Calculated properties

ordered Cd<sub>0.5</sub>Zn<sub>0.5</sub>Se [P-4m2], under uniaxial strain of -2% in the [001] direction by HSE06@PBE => calculated smallest direct gap 1.770 eV [observed: unstrained Cd0.5Zn0.5Se (alloy, F-43m): band gap 2.1 eV (experimental value quoted from Adachi's 2009 compilation)]
SiSe2 [I-42d] by DFT (PBEsol) => volume 25.4 Å³ per atom [observed: SiSe2 (Ibam): volume 28.25 Å³/atom (diffraction)]